Computed values

According to r2SCANh, Cu16BeGa6ZrB8S32 [P-4] has a calculated fundamental gap including spin–orbit effects of 1.59 eV, a density ρ of 4.23 g/cc and an energy above the lowest-energy combination of other phases of 24 meV atom⁻¹.
At the HSE06 level, BeSi4O9 [C2] shows a calculated smallest valence-to-conduction band separation at the same k-point of 7.73 eV, a density ρ of 2.59 g/cc and an energy above the lowest-energy combination of other phases of 27 meV atom⁻¹.
According to r²SCAN, W4CoB4 [C2/m] has a total magnetic moment per atom of 0.0 μ_B/atom.
At the HSE06 level, Cu3AuTe2 [I4132] shows a calculated smallest valence-to-conduction band separation at the same k-point of 0.37 eV.
At the r²SCAN level, TiNb15Co16Ge12Si4 [I-43m] shows a density ρ of 7.76 g/cc, an energy above the lowest-energy combination of other phases of 27 meV atom⁻¹, an atomization energy per atom of 5.58 eV per atom and a density of states at the Fermi level of 0.33 per eV per atom.
At the rev-vdW-DF2 level, NaSb4I12Br7Cl24 [P1] shows a density ρ of 3.60 g/cc and an energy above the lowest-energy combination of other phases of 36 meV atom⁻¹.
At the r²SCAN level, Zr2CoRu [Fm-3m] shows a largest site-resolved magnetic moment of 1.52 μB, a saturation magnetization of 0.19 T, an absolute DOS spin polarization at EF of 56 % and a lowest energy among non-FM spin configurations, referenced to FM of 26 meV per magnetic atom.
At the r²SCAN level, YCo2Ga [Pmma] shows a density ρ of 6.96 g/cc, an energy above the lowest-energy combination of other phases of 38 meV atom⁻¹, an atomization energy per atom of 4.45 eV per atom and a density of states at the Fermi level of 0.62 per eV per atom.
At the r²SCAN level, the (0001) facet of Ba2SrMgSi2O8 [P-3m1] (remark: perhaps lowered by a distortion) shows a surface energy per unit area of 0.9 J m-2.
At the PBEsol level, TiWRe2 [Fm-3m] shows a K0 of 309 GPa.
At the r²SCAN level, the (100) surface of Ra3Ba13O16 [Im-3m] shows a surface energy per unit area of 0.4 J m-2.
According to HSE06, SrSiN2 [I-42d] has a calculated smallest valence-to-conduction band separation at the same k-point of 4.79 eV and a calculated fundamental gap including spin–orbit effects of 4.61 eV. Experimentally, SrSiN2 (P21/c) has a band gap of 4.2 eV (powder, diffuse reflectance) and an optical gap of 4.2 eV (roughly, at an unstated temperature).
According to r²SCAN, pyrochlore calcium pyroantimonate has a shear elastic modulus of 105 GPa and a modulus of elasticity of 259 GPa.
According to HSE06, TlCa4GdTh3Br23 [Pm] has a calculated band gap of 1.1 eV.
According to PBEsol, the (110) facet of CsCl-type ruthenium monosilicide [Pm-3m] has a WF of 5.0 eV.
At the r²SCAN level, Hf12Al4C7 [P-3m1] shows a shear elastic modulus of 114 GPa and a modulus of elasticity of 278 GPa.
At the LDA level, TaNiPd2 [I4/mmm] shows a density ρ of 13.76 g/cc, an energy above the lowest-energy combination of other phases of 34 meV atom⁻¹ and a density of states at the Fermi level of 0.37 per eV per atom.
At the r²SCAN level, a neutral N vacancy in NaBeN [I41/acd] (remark: unsure) shows a total magnetic moment change ΔM upon vacancy formation of 0.00 μB.
According to PBEsol, the (21-30) facet of Ta3WN4 [P-6m2] has a surface energy per unit area of 2.6 J m-2.
According to r²SCAN, the (001) facet of ZrPt5Al [P4/mmm] has a WF of 4.6 eV.
According to r2SCAN+rVV10, the (0001) facet of ordered Ga0.5Al0.5Te [R3m] has a surface energy per unit area of 0.1 J m-2.
At the HSE06 level, K15Sc7Ir8O30 [C2/m] shows an average volume per atom of 13 A^3/atom.
At the HSE06 level, LiAl7Ta16O48 [Fmmm] shows a calculated band gap of 0.8 eV.
According to r2SCAN+U, Cu2NiO4 [C2/c] has a shear elastic modulus of 65 GPa and a modulus of elasticity of 170 GPa.
According to r²SCAN, Sc11ThN12 [P4/mmm] has a ΔEf of -2.1 eV per atom.
At the r²SCAN level, Ti2Ga5Ge [P-4m2] shows a density ρ of 6.95 g/cc, an energy above the lowest-energy combination of other phases of 20 meV atom⁻¹, an atomization energy per atom of 3.80 eV per atom and a density of states at the Fermi level of 0.22 per eV per atom.
According to HSE06, AgZn2AlS4 [I-42m] has a calculated smallest valence-to-conduction band separation at the same k-point of 3.03 eV, a calculated fundamental gap including spin–orbit effects of 3.03 eV, a density ρ of 3.96 g/cc and an energy above the lowest-energy combination of other phases of 11 meV atom⁻¹.
At the r²SCAN level, Zr27CuC26 [Fm-3m] (no spin) shows an average volume per atom of 13 A^3/atom.
At the r²SCAN level, Ti2TaC3 [Immm] shows a total magnetic moment per atom of 0.0 μ_B/atom.
According to HSE06, Sr3SiO5 [P4/ncc] has a calculated smallest valence-to-conduction band separation at the same k-point of 5.59 eV.
At the r2SCAN+rVV10 level, the (31-40) surface of GaWO3(OH)3 [P63] shows a surface energy per unit area of 0.7 J m-2.
At the r2SCAN+rVV10 level, Zn4BeS5 [I-4m2] shows an average volume per atom of 18 A^3/atom.